First-principles data

- Pb4 S1 Se2 Te1 [Cm], [001] axis strained uniaxially by -1%: GFN1-xTB (tight binding) V/N 26.1 Å³/atom
- RbLi2InBr5Cl [P1], at 4 GPa: r2SCAN+rVV10 V/N 26.1 Å³/atom
- Ni2GeO4 [Fd-3m], +2% biaxial strain in the (001) plane: DFT (r2SCAN) V/N 10.1 Å³/atom
- intermetallic TiRu₂PtAl₂ [Cmmm]: optPBE-vdW V/N 14.3 Å³/atom
- intermetallic HfRh₂Zn [P4/mmm]: r2SCAN+SOC V/N 15.0 Å³/atom
- intermetallic TaZr₂Mn [Immm]: HISS V/N 18.4 Å³/atom
- potassium copper oxide KCuO [Cmcm]: hybrid DFT (HSE06) V/N 22.0 Å³/atom [lab value: KCuO (I-4m2): volume 19.82 Å³/atom (diffraction)]
- indium gallium aluminum phosphide In₂Ga₂AlP₅ [Imm2]: MACE-MPA-0+D3(BJ) (machine-learned potential) V/N 22.4 Å³/atom
- V2Ni5Pd [I4/mmm]: PET-OMat-S (machine-learned potential) V/N 11.9 Å³/atom
- Y5LaN6 [C2/m]: DFT (r2SCAN) V/N 15.3 Å³/atom
- intermetallic Mn₂CoSn [F-43m], +2% (111) biaxial strain: DFT (r2SCAN) V/N 15.3 Å³/atom
- NaCuC2 [P4/mmm], -1% uniaxial strain along [100]: rev-vdW-DF2 V/N 17.0 Å³/atom